{"compound": "Cu2BeSiSe4", "space_group": "I-42m", "system": "temperature: 300", "method": "Boltzmann equation in PET-MAD, on a structure that the potential relaxed and DFT didn't", "direction-averaged lattice thermal conductivity at 300 K from the phonon BTE with a machine-learning interatomic potential [W/m-K]": 8.24, "phonon thermal conductivity in the direction of highest conductivity at 300 K from Boltzmann transport calculations with an ML potential [W/m-K]": 8.81, "lattice thermal conductivity along the least conductive direction at 300 K (BTE, machine-learned potential) [W/m-K]": 7.11, "max-to-min anisotropy ratio of the phonon thermal conductivity at 300 K from BTE calculations with a machine-learned force field": 1.24, "orientation-averaged phonon thermal conductivity at 300 K excluding phonon-isotope scattering (BTE with MLIP force constants) [W/m-K]": 8.39, "mean frequency-normalised phonon linewidth at 300 K from MLIP-based Boltzmann transport [%]": 1.4}
{"compound": "Ce2SbON", "space_group": "Cccm", "system": "temperature: 300", "method": "Boltzmann equation in PET-OMat, on a structure that the potential relaxed and DFT didn't", "direction-averaged lattice thermal conductivity at 300 K from the phonon BTE with a machine-learning interatomic potential [W/m-K]": 4.95, "phonon thermal conductivity in the direction of highest conductivity at 300 K from Boltzmann transport calculations with an ML potential [W/m-K]": 7.28, "lattice thermal conductivity along the least conductive direction at 300 K (BTE, machine-learned potential) [W/m-K]": 1.59, "max-to-min anisotropy ratio of the phonon thermal conductivity at 300 K from BTE calculations with a machine-learned force field": 4.57, "orientation-averaged phonon thermal conductivity at 300 K excluding phonon-isotope scattering (BTE with MLIP force constants) [W/m-K]": 4.97, "mean frequency-normalised phonon linewidth at 300 K from MLIP-based Boltzmann transport [%]": 1.8}
{"compound": "CaCd2Sb2 (calcium cadmium antimonide)", "space_group": "P-3m1", "system": "temperature: 300, grain: 50", "method": "Boltzmann equation in PET-MAD, on a structure that the potential relaxed and DFT didn't", "direction-averaged lattice thermal conductivity at 300 K from the phonon BTE with a machine-learning interatomic potential [W/m-K]": 1.61, "phonon thermal conductivity in the direction of highest conductivity at 300 K from Boltzmann transport calculations with an ML potential [W/m-K]": 1.70, "lattice thermal conductivity along the least conductive direction at 300 K (BTE, machine-learned potential) [W/m-K]": 1.43, "max-to-min anisotropy ratio of the phonon thermal conductivity at 300 K from BTE calculations with a machine-learned force field": 1.19, "orientation-averaged phonon thermal conductivity at 300 K excluding phonon-isotope scattering (BTE with MLIP force constants) [W/m-K]": 1.62, "mean frequency-normalised phonon linewidth at 300 K from MLIP-based Boltzmann transport [%]": 4.3, "experiment": "thermal conductivity 1.06 W/(m K) (295 K, less the electrons' part, measured total less a negligible Wiedemann-Franz part)"}
{"compound": "ZrI2 (zirconium iodide)", "space_group": "P63/mmc", "system": "temperature: 300", "method": "Boltzmann equation in PET-MAD, on a structure that the potential relaxed and DFT didn't", "direction-averaged lattice thermal conductivity at 300 K from the phonon BTE with a machine-learning interatomic potential [W/m-K]": 8.28, "phonon thermal conductivity in the direction of highest conductivity at 300 K from Boltzmann transport calculations with an ML potential [W/m-K]": 12.13, "lattice thermal conductivity along the least conductive direction at 300 K (BTE, machine-learned potential) [W/m-K]": 0.58, "max-to-min anisotropy ratio of the phonon thermal conductivity at 300 K from BTE calculations with a machine-learned force field": 20.74, "orientation-averaged phonon thermal conductivity at 300 K excluding phonon-isotope scattering (BTE with MLIP force constants) [W/m-K]": 8.33, "mean frequency-normalised phonon linewidth at 300 K from MLIP-based Boltzmann transport [%]": 0.8}
{"compound": "K2PtAs2 (potassium platinum arsenide)", "space_group": "Cmcm", "system": "temperature: 300", "method": "Boltzmann equation in PET-OMAD, on a structure that the potential relaxed and DFT didn't", "direction-averaged lattice thermal conductivity at 300 K from the phonon BTE with a machine-learning interatomic potential [W/m-K]": 0.64, "phonon thermal conductivity in the direction of highest conductivity at 300 K from Boltzmann transport calculations with an ML potential [W/m-K]": 0.89, "lattice thermal conductivity along the least conductive direction at 300 K (BTE, machine-learned potential) [W/m-K]": 0.52, "max-to-min anisotropy ratio of the phonon thermal conductivity at 300 K from BTE calculations with a machine-learned force field": 1.71, "orientation-averaged phonon thermal conductivity at 300 K excluding phonon-isotope scattering (BTE with MLIP force constants) [W/m-K]": 0.64, "mean frequency-normalised phonon linewidth at 300 K from MLIP-based Boltzmann transport [%]": 5.7}
{"compound": "Nd3TaO7 (neodymium tantalum oxide)", "space_group": "C2221", "system": "temperature: 300", "method": "Boltzmann equation in PET-OMat, on a structure that the potential relaxed and DFT didn't", "direction-averaged lattice thermal conductivity at 300 K from the phonon BTE with a machine-learning interatomic potential [W/m-K]": 3.05, "phonon thermal conductivity in the direction of highest conductivity at 300 K from Boltzmann transport calculations with an ML potential [W/m-K]": 4.34, "lattice thermal conductivity along the least conductive direction at 300 K (BTE, machine-learned potential) [W/m-K]": 2.15, "max-to-min anisotropy ratio of the phonon thermal conductivity at 300 K from BTE calculations with a machine-learned force field": 2.02, "orientation-averaged phonon thermal conductivity at 300 K excluding phonon-isotope scattering (BTE with MLIP force constants) [W/m-K]": 3.06, "mean frequency-normalised phonon linewidth at 300 K from MLIP-based Boltzmann transport [%]": 3.1}
{"compound": "TaRuAs (tantalum ruthenium arsenide)", "space_group": "F-43m", "system": "temperature: 300", "method": "Boltzmann equation in PET-OMat, on a structure that the potential relaxed and DFT didn't", "direction-averaged lattice thermal conductivity at 300 K from the phonon BTE with a machine-learning interatomic potential [W/m-K]": 19.25, "phonon thermal conductivity in the direction of highest conductivity at 300 K from Boltzmann transport calculations with an ML potential [W/m-K]": 19.25, "lattice thermal conductivity along the least conductive direction at 300 K (BTE, machine-learned potential) [W/m-K]": 19.25, "max-to-min anisotropy ratio of the phonon thermal conductivity at 300 K from BTE calculations with a machine-learned force field": 1.00, "orientation-averaged phonon thermal conductivity at 300 K excluding phonon-isotope scattering (BTE with MLIP force constants) [W/m-K]": 19.45, "mean frequency-normalised phonon linewidth at 300 K from MLIP-based Boltzmann transport [%]": 0.5}
{"compound": "CsGaS3 (cesium gallium sulfide)", "space_group": "P21/c", "system": "temperature: 300", "method": "Boltzmann equation in PET-MAD, on a structure that the potential relaxed and DFT didn't", "direction-averaged lattice thermal conductivity at 300 K from the phonon BTE with a machine-learning interatomic potential [W/m-K]": 0.42, "phonon thermal conductivity in the direction of highest conductivity at 300 K from Boltzmann transport calculations with an ML potential [W/m-K]": 0.69, "lattice thermal conductivity along the least conductive direction at 300 K (BTE, machine-learned potential) [W/m-K]": 0.27, "max-to-min anisotropy ratio of the phonon thermal conductivity at 300 K from BTE calculations with a machine-learned force field": 2.53, "orientation-averaged phonon thermal conductivity at 300 K excluding phonon-isotope scattering (BTE with MLIP force constants) [W/m-K]": 0.43, "mean frequency-normalised phonon linewidth at 300 K from MLIP-based Boltzmann transport [%]": 5.0}
{"compound": "BeSc2S4 (beryllium scandium sulfide)", "space_group": "Fd-3m", "system": "temperature: 300, grain: 50", "method": "Boltzmann equation in PET-MAD, on a structure that the potential relaxed and DFT didn't", "direction-averaged lattice thermal conductivity at 300 K from the phonon BTE with a machine-learning interatomic potential [W/m-K]": 12.18, "phonon thermal conductivity in the direction of highest conductivity at 300 K from Boltzmann transport calculations with an ML potential [W/m-K]": 12.18, "lattice thermal conductivity along the least conductive direction at 300 K (BTE, machine-learned potential) [W/m-K]": 12.18, "max-to-min anisotropy ratio of the phonon thermal conductivity at 300 K from BTE calculations with a machine-learned force field": 1.00, "orientation-averaged phonon thermal conductivity at 300 K excluding phonon-isotope scattering (BTE with MLIP force constants) [W/m-K]": 12.30, "mean frequency-normalised phonon linewidth at 300 K from MLIP-based Boltzmann transport [%]": 0.8}
{"compound": "Sr-Ca-Bi compound SrCa2Bi2", "space_group": "P-3m1", "system": "temperature: 300", "method": "Boltzmann equation in PET-MAD (on a structure that the potential relaxed and DFT didn't)", "direction-averaged lattice thermal conductivity at 300 K from the phonon BTE with a machine-learning interatomic potential [W/m-K]": 1.80, "phonon thermal conductivity in the direction of highest conductivity at 300 K from Boltzmann transport calculations with an ML potential [W/m-K]": 1.90, "lattice thermal conductivity along the least conductive direction at 300 K (BTE, machine-learned potential) [W/m-K]": 1.70, "max-to-min anisotropy ratio of the phonon thermal conductivity at 300 K from BTE calculations with a machine-learned force field": 1.15, "orientation-averaged phonon thermal conductivity at 300 K excluding phonon-isotope scattering (BTE with MLIP force constants) [W/m-K]": 1.80, "mean frequency-normalised phonon linewidth at 300 K from MLIP-based Boltzmann transport [%]": 2.1}
{"compound": "NaS (sodium sulfide)", "space_group": "P21/c", "system": "temperature: 300", "method": "Boltzmann equation in PET-MAD (on a structure that the potential relaxed and DFT didn't)", "direction-averaged lattice thermal conductivity at 300 K from the phonon BTE with a machine-learning interatomic potential [W/m-K]": 1.60, "phonon thermal conductivity in the direction of highest conductivity at 300 K from Boltzmann transport calculations with an ML potential [W/m-K]": 1.80, "lattice thermal conductivity along the least conductive direction at 300 K (BTE, machine-learned potential) [W/m-K]": 1.20, "max-to-min anisotropy ratio of the phonon thermal conductivity at 300 K from BTE calculations with a machine-learned force field": 1.50, "orientation-averaged phonon thermal conductivity at 300 K excluding phonon-isotope scattering (BTE with MLIP force constants) [W/m-K]": 1.60, "mean frequency-normalised phonon linewidth at 300 K from MLIP-based Boltzmann transport [%]": 5.3}
{"compound": "RbLa2CuTe4 (rubidium lanthanum copper telluride)", "space_group": "Cmcm", "system": "temperature: 300", "method": "Boltzmann equation in PET-MAD, on a structure that the potential relaxed and DFT didn't", "direction-averaged lattice thermal conductivity at 300 K from the phonon BTE with a machine-learning interatomic potential [W/m-K]": 1.00, "phonon thermal conductivity in the direction of highest conductivity at 300 K from Boltzmann transport calculations with an ML potential [W/m-K]": 1.49, "lattice thermal conductivity along the least conductive direction at 300 K (BTE, machine-learned potential) [W/m-K]": 0.76, "max-to-min anisotropy ratio of the phonon thermal conductivity at 300 K from BTE calculations with a machine-learned force field": 1.97, "orientation-averaged phonon thermal conductivity at 300 K excluding phonon-isotope scattering (BTE with MLIP force constants) [W/m-K]": 1.01, "mean frequency-normalised phonon linewidth at 300 K from MLIP-based Boltzmann transport [%]": 2.7}